DFT results

CuFeI4 (space group P2/m, no. 10), 2D slab, number of layers: 1 | rev-vdW-DF2 | average nearest-neighbor distance: 2.729 angstrom | geometric thickness (center to center of the outermost atoms): 3.352 angstrom | a-axis lattice constant: 3.860 angstrom | length of lattice vector b: 7.122 angstrom
trigonal Te (space group P3121), (10-11) surface, 5.3 Å film | TPSS | electron work function: 5.1 eV; vs expt.: Te (P3121): work function 4.95 eV
Hf3Zr3CN5 (space group P2/m, no. 10), neutral hafnium antisite on the zirconium site (next to 6 N), simulation box of 24 atoms | GGA-PBE | density of states within about 0.4 eV of the Fermi energy: 0.283 states/eV per atom
zinc telluride, (110) facet, 4.3 Å thick | PBE0@PBE | computed E_g: 4.0 eV; vs expt.: bulk ZnTe (cubic, F-43m): band gap 2.2 eV (298 K)
YAu4In (space group F-43m) | DFT-LDA (remark: doubtful) | average nearest-neighbor distance: 2.896 angstrom | a-axis lattice constant: 7.749 angstrom
CrSi (space group P63/mmc) | GGA-PBE | magnetic moment: 0.9 μ_B/atom
Mg3ZnO4 (space group C2/m, no. 12), nitrogen-for-oxygen substitution (next to 5 Mg and 1 Zn), 6.25% N doping | GGA-PBE | computed largest gap near E_F: 2.383 eV | computed energy of the lowest unoccupied state relative to the highest occupied state: 0.228 eV
titanium monoboride (space group Pnma, no. 62) | MACE-MPA-0 (machine-learned potential) | volume: 10 Å3/atom; vs expt.: volume 10.67 Å³/atom (diffraction)
Sr2InSbN4 (space group C2/m, no. 12), (100) facet, 11.6 Å thick | GGA-PBE | average nearest-neighbor distance: 2.295 angstrom | separation of the film's two opposite outermost atomic planes: 10.82 angstrom | shortest interatomic distance: 2.118 angstrom
K4AgAuBiSb (space group Cm, no. 8) | GGA-PBE | mass per unit volume: 4.582 g/cm3 | average nearest-neighbor distance: 3.172 angstrom | average nearest-neighbor distance around Sb (CN = 2): 2.707 angstrom | average nearest-neighbor distance around Bi (CN = 2): 2.794 angstrom
LaIrGe3 (space group I4mm, no. 107), (100) facet, 4.4 Å thick | PET-OMAD-S (machine-learned potential) | surface energy γ: 1.0 J/m^2
SnGa4Se7 (space group Pc, no. 7), neutral gallium vacancy defect (site 3 of 4), 24 atoms per supercell, pure elements as reference | WC (remark: doubtful: it includes the strain energy of another functional's geometry) | ΔE_f: 2.8 eV
Sn3PbSe3S (space group P4/mmm, no. 123) | r2SCAN+SOC | volume: 27 Å3/atom
lithium scandate (space group P41212, no. 92) | rSCAN | computed min. direct gap: 4.796 eV
Al4SbAs3 (space group P-43m, no. 215) | GGA-PBE | E_f: -0.4 eV per atom
3R-gallium selenide, 2D slab, 2-layer | r²SCAN | computed min. direct gap: 1.973 eV; vs expt.: GaSe (R3m): band gap 2.3 eV (film, doped, 3 layers, 77 K, Scanning tunnelling spectroscopy)